DFT results

At the HSE06 hybrid DFT level, the (11-20) facet of RbK2Bi (P-6m2) (12.4 Å film) shows a theoretical VBM–CBM gap of 0.4 eV. According to HSE06 hybrid DFT, the (11-20) facet of RaWF6 (R-3m) (11.4 Å film) (remark: doubtful: the result may owe much to the strain of another method's geometry) has a theoretical VBM–CBM gap of 0.5 eV. According to HSE06 hybrid DFT, the (010) facet of BaMgF4 (Cmcm) (14.4 Å film) has a theoretical VBM–CBM gap of 8.7 eV. As measured, bulk BaMgF4 (Cmc21) has an optical gap of 9.5 eV (absorption onset from transmission and excitation spectra). At the HSE06 hybrid DFT level, the (11-20) facet of RbAu3Si (R3m) (13.6 Å film) shows a theoretical VBM–CBM gap of 0.0 eV.